Calculated properties

HSE predicts that monoclinic Ti-Al compound Ti$_{5}$Al$_{2}$ (space group C2/m, No. 12) (at 12 GPa) has an atomic volume of 15.2 Å3/atom.

GGA-PBEsol gives orthorhombic ordered CaAuSb$_{0.75}$As$_{0.25}$ (space group Imm2, No. 44) an atomic volume of 24.0 Å3/atom.

r²SCAN predicts that tetragonal tin lead silicide Sn$_{2}$PbSi (space group I$\bar{4}$2d, No. 122) has an atomic volume of 32.3 Å3/atom.

optB88-vdW predicts that GaAlN2 (space group R3m) (+3.6% biaxial strain in the (0001) plane) has an atomic volume of 11.8 Å3/atom.

r²SCAN gives orthorhombic Ru-Rh-Al compound Ru$_{3}$RhAl$_{4}$ (space group Cmmm, No. 65) an atomic volume of 13.2 Å3/atom.

r²SCAN gives tetragonal Ba2 S2 Se2 V1 (space group I4/mmm, No. 139) an atomic volume of 26.1 Å3/atom.

PET-OMAD-S (machine-learned potential) gives rhombohedral ordered In$_{0.5}$Ga$_{0.5}$N (space group R3m, No. 160) (+2% biaxial strain in the (0001) plane) an atomic volume of 13.8 Å3/atom.

HSE predicts that WN (space group Pm-3m) (+1% biaxial strain in the (001) plane) has an atomic volume of 11.5 Å3/atom. Measurements on unstrained WN (P-6m2) find a volume of 10.23 Å³/atom (diffraction).

SevenNet-0 (machine-learned potential) predicts that monoclinic yttrium scandium gold oxide YScAu$_{2}$O$_{6}$ (space group P2/m, No. 10) has an atomic volume of 14.1 Å3/atom.

GGA-PBEsol gives orthorhombic V-Al compound V$_{5}$Al (space group Cmmm, No. 65) an atomic volume of 13.3 Å3/atom.

rVV10 gives RhO2 (space group R-3m) an atomic volume of 11.9 Å3/atom.

rVV10 predicts that Mo2S2SeTe (space group Cm) (+2% biaxial strain in the (100) plane) has an atomic volume of 21.5 Å3/atom.

GGA-PBEsol predicts that cubic K-Na-Sr-Sn compound KNaSrSn (space group F$\bar{4}$3m, No. 216) has an atomic volume of 32.5 Å3/atom.

PET-OMAD-S (machine-learned potential) predicts that trigonal magnesium cadmium oxide Mg$_{2}$CdO$_{3}$ (space group P$\bar{3}$m1, No. 164) has an atomic volume of 10.6 Å3/atom.

DFT-LDA predicts that trigonal Cd3 Hg3 Se5 Te1 (space group P3m1, No. 156) (-0.5% biaxial strain in the (10-10) plane) has an atomic volume of 28.7 Å3/atom.

vdW-DF2 predicts that rhombohedral Ca-Ir-Ni compound Ca$_{2}$IrNi (space group R3m, No. 160) has an atomic volume of 28.3 Å3/atom.